DFT results

O2 Si1 in C222<sub>1</sub> by LDA => calculated bandgap energy 5.51 eV [lab value: O2 Si1 (phase not stated): band gap 9.0 eV (indirect)]
GeSnO4 in Cmmm, (010) surface, 10.0 Å film by HSE06@PBE => calculated bandgap energy 2.54 eV
ordered Cd<sub>0.5</sub>Hg<sub>0.5</sub>S<sub>0.5</sub>Se<sub>0.5</sub> in P3m1, (11-20) face, 8.6 Å thick film by HSEsol => calculated bandgap energy 1.93 eV
B1 NaBr, (001) face, 6.0 Å thick film by HSE06@PBE => calculated bandgap energy 5.40 eV [lab value: bulk NaBr (NaCl structure, Fm-3m): band gap 7.5 eV]
Ga2Al3P2As3 in Cm by SCAN => calculated bandgap energy 1.76 eV
O4 V1 W1 in Cmmm, (100) face, 13.2 Å thick film by r2SCAN (remark: not the ground state) => calculated bandgap energy 0.00 eV
δ-TiH2 in Fm-3m, (111) surface, 23.0 Å film by r2SCAN => calculated bandgap energy 0.00 eV [lab value: bulk TiH2 (Fm-3m): band gap 0 eV (metallic, no gap)]
ordered Mg<sub>0.5</sub>Zn<sub>0.5</sub>SnO<sub>3</sub> in R3 by HSE06@PBE => calculated bandgap energy 3.76 eV
Hg1 Mg1 Te3 Zn1 in P3m1, (11-20) face, 4.5 Å thick film by PBE => calculated bandgap energy 2.30 eV
Lu1 Nb1 O8 Ta1 Y1 in P2 by r2SCAN => calculated bandgap energy 4.01 eV
Hg2 Mg1 S1 Te2 in Imm2, (100) face, 4.5 Å thick film by HSE06 => calculated bandgap energy 1.84 eV
ordered W<sub>0.5</sub>Mo<sub>0.5</sub>Se<sub>0.5</sub>Te<sub>1.5</sub> in Pm by HSE06@PBE => calculated bandgap energy 1.14 eV